When CaAgAs (space group P-62m) is calculated with DFT (r2SCAN), the unit-cell edge length a is 7.208 angstrom, the lattice parameter c is 4.286 angstrom, the ρ is 5.757 g/cc, the ⟨d_NN⟩ is 2.833 angstrom and the mean nearest-neighbour (NN) distance of arsenic for a coordination number of 9 is 2.921 angstrom. Experimentally, it has a = 7.204, c = 4.27 Å (hexagonal P-62m, powder XRD).
We ran DFT (PBEsol) on La3Fe2Sn7 (space group P2/m) and found that its unit-cell edge length a is 4.620 angstrom, its unit cell dimension b is 4.616 angstrom and its lattice parameter c is 13.81 angstrom.
When ordered Ba0.75Ca0.25Te (space group Cmmm) is calculated with DFT (r2SCAN), the unit-cell edge length a is 9.768 angstrom, the unit cell dimension b is 13.81 angstrom and the lattice parameter c is 4.882 angstrom.
We ran DFT (r2SCAN) on the W_Ti defect (12-fold site) in Ti6Ga2C (space group P4/mmm) (sublattice concentration 1/24) and found that its unit-cell edge length a is 4.125 angstrom, its lattice parameter c is 7.952 angstrom, its average of the 12 shortest interatomic distances from the doping site is 2.827 angstrom and its per-atom volume change ΔV/V_0 is -0.418 %.
When Sr2SnO4 (space group Cmce) is calculated with hybrid DFT (HSE06), the unit-cell edge length a is 5.715 angstrom, the unit cell dimension b is 12.47 angstrom, the lattice parameter c is 5.816 angstrom, the ρ is 5.734 g/cc, the ⟨d_NN⟩ is 2.152 angstrom and the shortest interatomic distance is 2.049 angstrom.
We ran DFT (r2SCAN) on Ca substituting for Pd in TaPd (space group P4/nmm) (1 in 16) and found that its unit-cell edge length a is 3.296 angstrom, its lattice parameter c is 6.156 angstrom, its average of the 14 shortest interatomic distances from the doping site is 3.033 angstrom and its per-atom volume change ΔV/V_0 is 1.981 %.
We ran DFT (r2SCAN) on Pd substituting for Cu in TiCu2Al (space group Fm-3m) (1 in 16) and found that its unit-cell edge length a is 5.999 angstrom, its average of the 8 shortest interatomic distances from the doping site is 2.643 angstrom and its per-atom volume change ΔV/V_0 is 0.795 %.
We ran DFT (r2SCAN) on the Se_Sn defect in Cu2SnTe3 (space group Cm) (sublattice concentration 1/5) and found that its unit-cell edge length a is 7.535 angstrom, its unit cell dimension b is 12.88 angstrom, its lattice parameter c is 4.315 angstrom, its average of the 4 shortest interatomic distances from the doping site is 2.930 angstrom and its per-atom volume change ΔV/V_0 is -0.634 %.
We ran DFT (r2SCAN) on SrMg4O5 (space group C2/m) and found that its unit-cell edge length a is 10.12 angstrom, its unit cell dimension b is 3.056 angstrom, its lattice parameter c is 8.071 angstrom, its ρ is 3.911 g/cc, its ⟨d_NN⟩ is 2.104 angstrom and its β (conventional cell) is 115.7 deg.
We ran DFT (r2SCAN) on Zn substituting for Tl in TlBr (space group P63/mmc) (1 in 18) and found that its unit-cell edge length a is 4.501 angstrom, its lattice parameter c is 8.452 angstrom, its average of the 6 shortest interatomic distances from the doping site is 2.819 angstrom and its per-atom volume change ΔV/V_0 is -0.022 %.
When ordered Hf1.5Zr1.5C2N (space group P-3m1) is calculated with DFT (r2SCAN), the unit-cell edge length a is 3.280 angstrom and the lattice parameter c is 16.08 angstrom.
When the Cu_Fe defect in Heusler Co2FeSi (sublattice concentration 1/8) is calculated with DFT (PBEsol), the unit-cell edge length a is 5.548 angstrom, the average of the 8 shortest interatomic distances from the doping site is 2.446 angstrom and the per-atom volume change ΔV/V_0 is -0.101 %.
We ran DFT (PBEsol) on SnGeS4 (space group I-4) and found that its unit-cell edge length a is 5.692 angstrom, its lattice parameter c is 9.419 angstrom, its ρ is 3.478 g/cc, its ⟨d_NN⟩ is 2.262 angstrom and its mean nearest-neighbour (NN) distance of sulfur for a coordination number of 2 is 2.324 angstrom.
When MnCuGa (space group P63/mmc) is calculated with DFT (r2SCAN), the unit-cell edge length a is 4.162 angstrom, the lattice parameter c is 5.433 angstrom, the ρ is 7.669 g/cc, the ⟨d_NN⟩ is 2.507 angstrom and the shortest interatomic distance is 2.403 angstrom.
We ran DFT (r2SCAN) on the Ni_Si defect in alpha-iron disilicide (sublattice concentration 1/16) and found that its unit-cell edge length a is 2.669 angstrom, its lattice parameter c is 5.146 angstrom and its per-atom volume change ΔV/V_0 is -0.112 %.
When O substituting for F (next to 2 Co) in Ag2CoAlF7 (space group Imma) (1 in 28) is calculated with hybrid DFT (HSE06), the unit-cell edge length a is 7.202 angstrom, the unit cell dimension b is 10.27 angstrom, the lattice parameter c is 7.720 angstrom, the average of the 2 shortest interatomic distances from the doping site is 1.836 angstrom and the per-atom volume change ΔV/V_0 is -0.460 %.